Computed values

ZnTlMg2 in F-43m, No. 216 / PBEsol+D3(BJ)-ATM / theoretical band gap 0.00 eV
GaRhLi2 in F-43m, No. 216 / rev-vdW-DF2 / formation energy -0.41 eV/atom
Si2N2O in Cmc21, +3% biaxial strain in the (010) plane / DFT-PBE / volume 12.7 Å³/atom [measured: unstrained Si2N2O (Cmc21): volume = 11.76 Å³/atom (diffraction)]
BaTiTe2H2 in Pmm2, +2.25% biaxial strain in the (100) plane / DFT-PBEsol (remark: doubtful: the gap is so narrow that the bands may be crossed or inverted) / theoretical band gap 0.07 eV
ordered Hf0.5Ti0.5Ge in Cmmm, No. 65, at the lattice parameters of HfTiSi2 / optB86b-vdW / density of states within about 0.2 eV of the Fermi level 0.454 states/eV per atom
CrTiSe2 in P-3m1, No. 164 / PET-OMat-S (machine-learned potential) / elastic constant C44 69.15 GPa / Poisson's ratio (Hill average) 0.235 / longitudinal speed of sound in a polycrystal 4.725 km/s / transverse speed of sound in a polycrystal 2.782 km/s / elastic Debye temperature 350.6 K
K2SeBr6 (potassium hexabromoselenate) in Fm-3m, No. 225, +2% strain applied along the [110] axis / r2SCAN+D3(BJ) (remark: doubtful) / hole mass (harmonic mean over directions) 0.885 m_e
AlCu in P-6m2 / DFT-r2SCAN / density of states within about 0.2 eV of the Fermi level 0.220 states/eV per atom / mean Fermi velocity 8.502 10⁵ m/s